| Crystal | Symmetry | Functional | Atomic volume [Å³/atom] | measured |
|---|---|---|---|---|
| Sr2IrGe2 | C2/m, no. 12 | r²SCAN | 25 | - |
| Li2PmSmSe4 | P2/m, no. 10 | r²SCAN | 24 | - |
| Ca2YPtO6 | P21/c | r²SCAN | 13 | - |
| TiMnGa | P63/mmc, no. 194 | r²SCAN | 15 | - |
| CeS2I2 | P-1 | r²SCAN+rVV10 | 34 | - |
| Rh5In6 | Immm, no. 71 | r²SCAN | 18 | - |
| Ba8AgZn2 | C2/m | r²SCAN | 45 | - |
| KPu4Cl12 | Im-3, no. 204 | r²SCAN+U | 34 | - |
| La2Cu4GaGe3 | P-4m2, no. 115 | r²SCAN | 18 | - |
| SrAgGe2 | P21/m | r²SCAN | 23 | - |
| Mg2AlSi2 | P-1 | r²SCAN | 18 | - |
| LaAuBi | P63/mmc, no. 194 | r²SCAN+rVV10 | 28 | - |
| Ba2CuTeO6 | C2/m | r²SCAN | 14 | Ba2CuTeO6 (I4/m): volume 13.50 Å³/atom (diffraction) |
| Ru3Rh | P-6m2, no. 187 | r²SCAN | 14 | - |
| CoIr3 | P63/mmc, no. 194 | r²SCAN | 14 | - |
| C14H20N2NaO2P | Cc, no. 9 | r²SCAN+rVV10 | 9 | - |